DFT results

With PBE, we obtain for In2GaSb3 (I-4m2) a calculated band gap of 0.00 eV. Calculations on CaF2-type Al2Pt with PBE yield an elastic constant C44 of 45.93 GPa. Calculations on GeSi (Pmm2, orthorhombic) ((001)-plane biaxial strain: +3%) with GFN1-xTB (tight binding) (remark: without LO-TO splitting) yield a highest zone-center phonon of 399 cm-1. Measurements on Si0.5Ge0.5 (diamond-type random alloy, Fd-3m) find a highest zone-centre phonon of 490 cm⁻¹ (film, 300 K, Raman scattering). With PET-OMAD-S (machine-learned potential), we obtain for the lanthanum scandium phosphide LaScP (I4/mmm, tetragonal) a lowest optical phonon at the zone centre (negative if imaginary) of 108.7 cm⁻¹. Calculations on the copper gallium indium oxide Cu2GaInO4 (P-3m1, trigonal) with LDA yield an electron effective mass of 0.45 m_e. With PBE0, we obtain for Al4TeSeS2 (P3m1) a calculated band gap of 1.72 eV. With HSE06@PBE, we obtain for the cadmium magnesium telluride CdMgTe2 (P3m1, trigonal) ((0001)-plane biaxial strain: +1.6%) a calculated band gap of 2.00 eV. Calculations on δ-MoN (P6_3mc, hexagonal) with PBE yield a volume of 10.1 Å³/atom. Experiment gives MoN (P63mc) a volume of 10.01 Å³/atom (diffraction).